First-principles data

At the HSE06 level, Ba3P2O (Pbam) shows a calculated lowest direct bandgap of 1.05 eV and a calculated electronic band gap Eg with SOC included of 1.05 eV.
At the HSE06 level, SrMnF6 (Fm-3m) shows a calculated lowest direct bandgap of 5.80 eV.
When ZnSnO3 (R-3) is measured, the band gap is 3.7 eV (powder, optical absorption). According to HSE06, ilmenite-type ZnSnO3 (R-3) has a calculated lowest direct bandgap of 3.43 eV, a calculated electronic band gap Eg with SOC included of 3.36 eV and a calculated lowest direct energy gap with spin–orbit effects of 3.43 eV.
At the r²SCAN+rVV10 level, α-platinic iodide shows a calculated lowest direct bandgap of 0.86 eV and a calculated electronic band gap Eg with SOC included of 0.72 eV.
According to r2SCAN, BiAlRuO6 (P4_2nm) has a calculated lowest direct bandgap of 0.52 eV and a calculated electronic band gap Eg with SOC included of 0.53 eV.
In experiments on La2SiO5 (P21/c), the optical gap is 4.94 eV (undoped, indirect Tauc plot, diffuse reflectance). According to HSE06, lanthanum monosilicate (La2SiO5) (C2/c) has a calculated lowest direct bandgap of 6.28 eV and a calculated electronic band gap Eg with SOC included of 6.28 eV.
At the HSE06 level, CuCd2V2O8 (P-1) shows a calculated lowest direct bandgap of 3.65 eV.
At the HSE06 level, tristrontium tungstate (Sr3WO6) (R-3) shows a calculated lowest direct bandgap of 4.75 eV, a calculated electronic band gap Eg with SOC included of 4.70 eV and a calculated lowest direct energy gap with spin–orbit effects of 4.70 eV.
According to HSE06, SmYO2S (P3m1) (remark: 4f levels left out) has a calculated lowest direct bandgap of 4.42 eV.
At the HSE06 level, Na8As2Po (Immm) shows a calculated lowest direct bandgap of 0.74 eV, a calculated electronic band gap Eg with SOC included of 0.66 eV and a calculated lowest direct energy gap with spin–orbit effects of 0.66 eV.
According to HSE06, Ba4ZnIr2O10 (Cmc2_1) has a calculated lowest direct bandgap of 1.09 eV.
According to HSE06, delafossite copper(I) ferrite (R-3m) has a calculated lowest direct bandgap of 1.88 eV.
At the HSE06 level, AmNbO4 (P2/c) shows a calculated lowest direct bandgap of 3.36 eV.
According to HSE06, YTiNbO6 (P-31c) has a calculated lowest direct bandgap of 4.95 eV and a calculated electronic band gap Eg with SOC included of 4.93 eV.
At the HSE06 level, Sr2NH (Fd-3m) shows a calculated lowest direct bandgap of 2.51 eV and a calculated electronic band gap Eg with SOC included of 2.51 eV.
At the HSE06 level, PSe2 (C2/m) shows a calculated lowest direct bandgap of 1.10 eV and a calculated electronic band gap Eg with SOC included of 0.88 eV.
At the HSE06 level, Mg(VO)2(PO4)2 (C2/m) shows a calculated lowest direct bandgap of 3.78 eV.
According to HSE06, Rb3AgGe4 (Pmmn) has a calculated lowest direct bandgap of 1.84 eV and a calculated electronic band gap Eg with SOC included of 1.38 eV.
At the HSE06 level, C3H8MgN2O6 (P212121) shows a calculated lowest direct bandgap of 6.85 eV and a calculated electronic band gap Eg with SOC included of 6.82 eV.
According to HSE06, chromium(III) vanadate (CrVO4) (P2_1) has a calculated lowest direct bandgap of 2.12 eV.
According to HSE06, MnInIBr2 (P2_1/m) has a calculated lowest direct bandgap of 2.60 eV and a calculated electronic band gap Eg with SOC included of 2.18 eV.
According to r²SCAN+U+rVV10, Cr3O8 (C2/m) has a calculated lowest direct bandgap of 0.92 eV.
At the HSE06 level, RbNpCl6 (P-31c) shows a calculated lowest direct bandgap of 2.73 eV.
According to HSE06, NaMn(CO3)(PO4) (P2_1) has a calculated lowest direct bandgap of 3.56 eV.
According to HSE06, Lu2Pd2O7 (Fd-3m) has a calculated lowest direct bandgap of 3.01 eV and a calculated electronic band gap Eg with SOC included of 2.79 eV.
According to r²SCAN+rVV10, Cs2NaTlCl4 (P2/m) has a calculated lowest direct bandgap of 4.04 eV and a calculated electronic band gap Eg with SOC included of 3.73 eV.
At the r2SCAN level, RaBr2F8 (I-4) shows a calculated lowest direct bandgap of 3.90 eV and a calculated electronic band gap Eg with SOC included of 3.86 eV.
According to HSE06, C9H13NO4 (P21) has a calculated lowest direct bandgap of 5.46 eV and a calculated electronic band gap Eg with SOC included of 5.46 eV.
According to HSE06, Ba4SrO5 (I4/m) has a calculated lowest direct bandgap of 3.49 eV and a calculated electronic band gap Eg with SOC included of 3.46 eV.
At the HSE06 level, C4H3ClO4 (P2_1/c) shows a calculated lowest direct bandgap of 4.92 eV and a calculated electronic band gap Eg with SOC included of 4.82 eV.
According to r2SCAN, MgCd2PuO6 (R3) has a calculated lowest direct bandgap of 0.95 eV and a calculated electronic band gap Eg with SOC included of 1.36 eV.
At the HSE06 level, Rb2HfF6 (P-3m1) shows a calculated lowest direct bandgap of 9.55 eV, a calculated electronic band gap Eg with SOC included of 9.53 eV and a calculated lowest direct energy gap with spin–orbit effects of 9.53 eV.